Formula  Symmetry  Functional  E_f [eV atom⁻¹]  observed
tetragonal Ag₂HgGeSe₄  I4̄2m, tetragonal  r²SCAN+rVV10  -0.2  -
rhombohedral BiSbTe₂S  R3m, rhombohedral  HSE06+D3  -0.2  -
monoclinic Hf₈C₃N₂  C2/m, monoclinic  r²SCAN  -1.2  -
monoclinic VO(AsO₄) (vanadyl arsenate)  Cc, monoclinic  r²SCAN  -1.9  -
orthorhombic ordered Sb₂Te₁.₅S₁.₅  Pmc2₁, orthorhombic  HSE06+D3  -0.2  -
monoclinic AgBi₂Se₃Cl  P2₁/m, monoclinic  r²SCAN+rVV10  -0.5  -
Na9ScMo6O24  R-3  r²SCAN  -2.3  -
CuAuTe3  C2/c  r²SCAN  0.1  -
trigonal Co₂ZrO₆  P3̄1m, trigonal  r²SCAN  -1.9  -
ZrNbSi  I4/mmm  PBEsol  -0.8  -
Ca2CuSi  Amm2  r²SCAN  -0.4  -
trigonal CaAl₂Ge₂  P3̄m1, trigonal  vdW-DF-cx  -0.4  -
orthorhombic Zr₃AuO  Cmcm, orthorhombic  r²SCAN  -1.5  -
cubic Ti₂Co  Fd3̄m, cubic  r²SCAN  -0.2  -
rhombohedral Ag₂AuF  R3m, rhombohedral  r²SCAN  -0.6  -
rhombohedral Ag₄Mn₃O₈  R32, rhombohedral  r²SCAN+U  -1.2  -
Sc2SiSe  R-3m  r²SCAN  -1.3  -
trigonal Sm₂O₂S (samarium oxysulfide)  P3̄m1, trigonal  r²SCAN  -3.4  formation enthalpy = -1747 kJ/mol, or -3.621 eV/atom (powder, average of compiled experimental values)
tetragonal RuAs₂O₆  P4₂/mnm, tetragonal  r²SCAN  -1.1  -
orthorhombic NbSiO₄  Pmmn, orthorhombic  HSE06  -2.7  -
beta-silylpotassium  -  r²SCAN+rVV10  -0.2  -
rhombohedral In₃VO₆  R3, rhombohedral  r²SCAN+U  -2.0  -
orthorhombic As₂Se₅ (arsenic pentaselenide)  Fdd2, orthorhombic  r²SCAN  -0.1  -
cubic Cr₄GeS₈  F4̄3m, cubic  r²SCAN  -0.9  -
orthorhombic NaTlS₂  Pna2₁, orthorhombic  r²SCAN+rVV10  -0.7  -
orthorhombic Na₂PdP  Cmcm, orthorhombic  PBEsol  -0.4  -
orthorhombic Ag₂ICl₂  Immm, orthorhombic  r²SCAN  -0.5  -
tetragonal NaGa₄  I4/mmm, tetragonal  r²SCAN  -0.2  -
cubic TlCdF₃ (thallium cadmium fluoride)  Pm3̄m, cubic  r²SCAN  -2.3  -
monoclinic ordered In₀.₂₅Al₀.₇₅N  Cm, monoclinic  r²SCANh  -1.2  -
monoclinic Cu₂ScTe₃  C2/m, monoclinic  r²SCAN+rVV10  -0.6  -
triclinic LiAlMo₂O₈ (lithium aluminum molybdate)  P1̄, triclinic  HSE06  -2.3  -